According to DFT-PBEsol, Sc2Cu3Al5 in Cmc21, orthorhombic has an average volume per atom of 15.6 Å3/atom.

At the DFT-r2SCAN level, Fe2ZnGa4Ge in Pnnm shows an average volume per atom of 15.5 Å3/atom.

At the DFT-r2SCAN level, PbBiSbTe in R3m, rhombohedral shows an average volume per atom of 35.0 Å3/atom.

According to r²SCAN+U, RhVO4 in Pnc2 (no spin) has an average volume per atom of 10.0 Å3/atom.

At the DFT-r2SCAN level, Hf4Zr6Co9AuSn2Bi8 in P-4 shows an average volume per atom of 19.9 Å3/atom.

According to r²SCAN+rVV10, Cs2Rb6Pd in P-3m1, trigonal has an average volume per atom of 80.1 Å3/atom.

At the DFT-r2SCAN level, BeB2S4 in Pc shows an average volume per atom of 14.2 Å3/atom.

According to r²SCAN+rVV10, ZrNbRu4InSn in P4/mmm, tetragonal has an average volume per atom of 16.2 Å3/atom.

According to DFT-r2SCAN, Ti3Nb4MoC8 in P-4m2, tetragonal has an average volume per atom of 10.7 Å3/atom.

According to DFT-r2SCAN, bcc Zn has an average volume per atom of 14.4 Å3/atom. Experiment gives Zn (P63/mmc) a volume of 15.21 Å³/atom (diffraction).

According to DFT-r2SCAN, Sr2VWO6 in Fm-3m, cubic has an average volume per atom of 12.3 Å3/atom.

According to DFT-r2SCAN, CoNi2Ga2Ge in P212121, orthorhombic has an average volume per atom of 12.2 Å3/atom.

At the vdW-DF-cx level, LuSe2 in Pnma, orthorhombic shows an average volume per atom of 26.9 Å3/atom.

According to DFT-r2SCAN, Cs2PbGe in R3, rhombohedral has an average volume per atom of 46.2 Å3/atom.

At the DFT-r2SCAN level, CaNd6Sc7Te14 in R-3, rhombohedral shows an average volume per atom of 28.7 Å3/atom.

At the DFT-r2SCAN level, MnFeAl2 in Fm-3m, cubic (non-spin-polarized) shows an average volume per atom of 11.8 Å3/atom.

According to HSE06+D3, chalcopyrite MgSnSb2 has an average volume per atom of 32.9 Å3/atom.

According to r²SCAN+rVV10, GeS2 in Pbam, orthorhombic has an average volume per atom of 24.0 Å3/atom. When GeS2 (I-42d) is measured, the volume is 22.88 Å³/atom (diffraction).

At the DFT-r2SCAN level, LiLu2CH3 in P63/mmc shows an average volume per atom of 12.1 Å3/atom.

According to PBE0, Mg3Nb2O8 in P2/c, monoclinic has an average volume per atom of 11.4 Å3/atom.

According to DFT-r2SCAN, ordered Cs0.5Rb0.5Bi in P21, monoclinic has an average volume per atom of 49.6 Å3/atom.

At the r²SCAN+rVV10 level, rock-salt GaTe in Fm-3m, cubic shows an average volume per atom of 24.7 Å3/atom. Experiment gives GaTe (C2/m) a volume of 29.94 Å³/atom (diffraction).

At the DFT-r2SCAN level, Ca3Pd3Al in Cmcm shows an average volume per atom of 22.3 Å3/atom.

At the r²SCAN+rVV10 level, NaGe3P3 in Pmc21, orthorhombic shows an average volume per atom of 22.6 Å3/atom. In the lab, it shows a volume of 22.51 Å³/atom (93 K, diffraction).